According to PBE0, B6Eu (Pm-3m) has a polycrystalline shear modulus G of 117 GPa, a polycrystalline elastic modulus E of 280 GPa, a Poisson coefficient ν in the isotropic approximation of 0.198, a stiffness matrix element C11 of 446 GPa, a stiffness matrix element C12 of 9.2 GPa and a stiffness matrix element C13 of 9.2 GPa. Experiment gives B6Eu (Pm-3m) a C11 of 415 GPa (single crystal, 200 K, ultrasonic) and a C12 of 42 GPa (single crystal, 200 K, ultrasonic).
According to r2SCAN+rVV10, stannite Cu2CdSnSe4 (I-42m) has an enthalpy of formation of -0.4 eV atom⁻¹.
According to BLYP, S3TaTl (Pnma) has a V/N of 27 Å3/atom. In the lab, it shows a volume of 22.97 Å³/atom (diffraction).
According to PBE, D03 Fe3Ga has an enthalpy of formation of -0.1 eV atom⁻¹.
At the RPBE level, chalcopyrite CuSe2Tl shows an enthalpy of formation of -0.2 eV atom⁻¹. Experimentally, it has a formation enthalpy of -97.91 kJ/mol (298 K, EMF with Cu4RbCl3I2 solid electrolyte).
According to RPBE, LaOs4Sb12 (Im-3) has a magnetic moment of 0.0 μB/atom.
According to r2SCAN with independent particles and G0W0's gap, FLi (Fm-3m) (at the r2SCAN geometry) has a high-frequency dielectric constant ε_∞ of 1.80. As measured, it has an electronic permittivity of 1.9 (table mostly at 300 K).
According to r2SCAN-L, C15 Mo2Zr (Fd-3m) has a magnetic moment of 0.0 μB/atom.
According to AM05, rock-salt NSc has a unit-cell edge length a of 4.466 Å. Experimentally, NSc (Fm-3m) has a = 4.502 Å (rocksalt).
According to LAK, Os (P63/mmc) has a bulk modulus of 403 GPa. When Os (P63/mmc) is measured, the bulk modulus is 418 GPa (hcp).
According to r2SCAN+rVV10, K2O4S (Pnma) has a polycrystalline shear modulus G of 21.5 GPa, a polycrystalline elastic modulus E of 54.4 GPa, a Poisson coefficient ν in the isotropic approximation of 0.266, a stiffness matrix element C11 of 72.2 GPa, a stiffness matrix element C12 of 26.0 GPa and a stiffness matrix element C13 of 24.6 GPa. As measured, it has a shear modulus of 17.4 GPa, a Young's modulus of 44.1 GPa and a Poisson's ratio of 0.27.
According to r2SCAN, Ba2O11Te2V2 (P21/m) has a V/N of 16 Å3/atom. Experiment gives Ba2O11Te2V2 (P21/m) a volume of 16.18 Å³/atom (293 K, diffraction).
According to HSE06, C15 GdPt2 has a spin magnetic moment μ_S on the gadolinium atom of 7.09 μB.
At the HSE06+D3 level, B11Li6O22Rb5 (C2) shows an enthalpy of formation of -2.5 eV atom⁻¹.
According to MS2, monoclinic BiMnO3 (C2/c) has a spin magnetic moment μ_S on the manganese atom of 3.24 μB. Experiment gives BiMnO3 (monoclinic perovskite, C2) an ordered moment of 3.2 μB (for Mn, 20 K, neutron powder diffraction).
According to G0W0@r2SCAN, plus r2SCAN's shift by spin-orbit coupling, Ba3ClInS4 (I4/mcm) (structure relaxed with r2SCAN+rVV10) has a theoretical smallest direct gap of 4.65 eV.
At the PBEsol level, Ba3ClO10P3 (Pca21) shows a unit-cell edge length a of 14.191 Å, a b of 5.551 Å and a c-axis lattice parameter of 14.162 Å. Measurements on Ba3ClO10P3 (Pca21) find a = 14.277, b = 5.597, c = 14.159 Å (293 K, diffraction, on the paper's own axes).
At the r2SCAN+rVV10 level, awaruite (FeNi3) shows a magnetic moment of 1.3 μB/atom. Experimentally, it has a saturation moment per atom of 1.183 μB (magnetic induction).
According to r2SCANh, 1:2 ordered perovskite Ba3MgO9Ta2 has a V/N of 14 Å3/atom. In the lab, it shows a volume of 13.65 Å³/atom (diffraction).
According to LDA, rock-salt LiBr (Fm-3m) has a maximum phonon frequency at Γ with the non-analytical term correction of 347 cm⁻¹ and a LO phonon frequency at Γ of 347 cm⁻¹. Experiment gives it a zone-centre LO phonon of 325 cm⁻¹ (NaCl type, infrared reflectivity oscillator fit).
At the optB88-vdW level, PbTaSe2 (P-6m2) shows a compressional wave velocity v_p of 3.18 km s⁻¹, a shear wave velocity of 1.56 km s⁻¹ and a θ_Debye of 160 K. In the lab, it shows a Debye temperature of 161 K (from the low-temperature heat capacity, on a single crystal).
At the revPBE level, Nd10OSe14 (I41/acd) shows a V/N of 26 Å3/atom. Measurements on it find a volume of 25.10 Å³/atom (293 K, diffraction).
According to vdW-DF3-opt2, In (I4/mmm) has a stiffness matrix element C33 of 44.2 GPa, a stiffness matrix element C44 of 4.7 GPa and a stiffness matrix element C66 of 5.0 GPa. Measurements on it find a C33 of 45.15 GPa (tetragonal, single crystal, 300 K, adiabatic), a C44 of 6.51 GPa (single crystal, 300 K) and a C66 of 12.2 GPa (tetragonal, single crystal, 300 K, adiabatic).
At the vdW-DF2 level, I5LaO16V (P21/c) shows a V/N of 17 Å3/atom. Measurements on it find a volume of 15.52 Å³/atom (293 K, diffraction).
According to r2SCAN, GdPd (Cmcm) has an enthalpy of formation of -0.9 eV atom⁻¹. When GdPd (Cmcm) is measured, the formation enthalpy is -165.2 kJ/mol, or -0.8561 eV/atom (powder, direct synthesis calorimetry).
According to CAM-B3LYP, willemite-type GeO4Zn2 (at the r2SCAN geometry) has a theoretical band gap E_g of 7.2 eV. In experiments on GeO4Zn2 (R-3), the band gap is 4.4 eV (powder, diffuse reflectance).
At the r2SCANh level, Sr2AlNbO6 (Fm-3m) shows a unit-cell edge length a of 7.768 Å. In the lab, it shows a = 7.779 Å (295 K, X-ray powder diffraction).
At the PET-OMat (a learned potential that was trained on PBE), at its own relaxed structure and not DFT's level, NbF5 (C2/m) shows a V/N of 17 Å3/atom. When it is measured, the volume is 14.72 Å³/atom (diffraction).
According to PBE0, β-AlF6K3 has a theoretical smallest direct gap of 9.46 eV.
At the revTPSS level, α-O8P2Sr3 (R-3m) shows a unit-cell edge length a of 5.393 Å and a c-axis lattice parameter of 19.865 Å. In the lab, it shows a = 5.388, c = 19.786 Å (palmierite).
At the r2SCAN+D4 level, paramelaconite (Cu4O3) shows a unit-cell edge length a of 5.772 Å and a c-axis lattice parameter of 9.839 Å. When it is measured, a = 5.837, c = 9.932 Å (paramelaconite).
At the MS2 level, AlN3Ti4 (P63/mmc) (remark: without LO-TO splitting) shows an ω_max(Γ) of 614 cm⁻¹. Experimentally, AlN3Ti4 (P63/mmc) has a highest zone-centre phonon of 596 cm⁻¹ (highest Raman-active mode, E1g, Raman spectroscopy).